Ca4Si3O9(OH)2 (Ama2): theory against experiment

### Volume
| source | value | notes |
|---|---|---|
| experiment | 12.09 Å³/atom | 296 K, diffraction |
| r2SCAN | 12.08 Å³/atom | calculated |